compound & space group & case & theory & remark & E$_{vac}$ − E$_{VBM}$ [eV] & measured \\
\hline
aluminum antimonide(110) surface & - & film thickness 13.1 Å & PBEsol & - & 4.9 & ionisation energy 5.22 eV ((110) face) \\
monoclinic silicon disulfide & P2$_1$/c, No. 14 & two-dimensional structure, 1-layer & r2SCAN+rVV10 & - & 6.8 & - \\
2H-tungsten telluride & - & two-dimensional structure, layer count 2 & r2SCAN+rVV10 & - & 4.8 & - \\
marcasite-type osmium diphosphide(010) surface & - & film thickness 14.7 Å & LDA & - & 5.6 & - \\
rhombohedral indium gallium sulfide InGaS$_2$ & R3m, No. 160 & two-dimensional structure, layer count 2 & LDA & doubtful & 5.9 & - \\
hexagonal In$_2$SbI & P6$_3$mc, No. 186 & two-dimensional structure, 1-layer & r2SCAN & doubtful & 4.7 & - \\
Sb4S3Te3 & Cm & sheet, 2 layers & revPBE+D3 & doubtful & 5.5 & - \\
rhombohedral mercury zinc sulfide Hg$_4$ZnS$_5$(11-20) surface & R3m, No. 160 & film thickness 4.2 Å & PBE & - & 5.7 & - \\
Nb2S5 & C2 & (100) surface, 11.7 Å film & r2SCAN & - & 6.5 & - \\
monoclinic In$_2$TeSe & Cm, No. 8 & two-dimensional structure, 1-layer & r2SCAN+rVV10 & - & 5.9 & - \\
1T-tin(IV) selenide & P-3m1, No. 164 & two-dimensional structure, layer count 2 & PBEsol+D3 & - & 5.9 & - \\
ScTaO4 & P-1 & (010) surface, 5.1 Å film & revTPSS & - & 3.7 & - \\
GaNbO4 & Cmmm & (010) surface, 13.4 Å film & r2SCAN & - & 7.5 & - \\
MgSn2O3 & Cmc21 & sheet, 1 layer & revPBE+D3(BJ) & - & 4.8 & - \\
hexagonal boron nitride & P-6m2, No. 187 & two-dimensional structure, 1-layer & HSE06@PBE & - & 6.6 & - \\
trigonal gallium aluminum arsenide Ga$_3$AlAs$_4$(11-20) surface & P3m1, No. 156 & film thickness 6.0 Å & r2SCAN & - & 5.6 & - \\
moganite (silicon dioxide) & - & (001)-oriented surface, film thickness 13.7 Å & HSE06@PBE & - & 8.1 & SiO2 (amorphous): ionisation energy 9.4 eV \\
tetragonal zirconium hafnium selenide ZrHfSe$_4$(100) surface & I-4m2, No. 119 & film thickness 5.3 Å & PBEsol & - & 5.8 & - \\
monoclinic lead tin oxide Pb$_2$SnO$_3$ & P2$_1$/m, No. 11 & two-dimensional structure, 1-layer & rev-vdW-DF2 & - & 4.7 & - \\
indium gallium aluminum arsenide InGaAlAs$_3$ & - & (11-20) surface slab, ~8 Å thick, indexed on the ordered crystal's axes, outermost As replaced by N & HSE06@PBE & - & 5.4 & - \\
chalcopyrite copper gallium selenide(110) surface & - & film thickness 5.9 Å & PBE & - & 5.2 & - \\
rhombohedral LAO(11-20) surface & - & film thickness 10.8 Å & PBE & - & 6.1 & - \\
B3 aluminium phosphide(110) surface & - & film thickness 3.9 Å & PBEsol & - & 6.1 & - \\
orthorhombic lanthanum tantalate(010) surface & - & film thickness 22.5 Å & PBE & - & 6.1 & - \\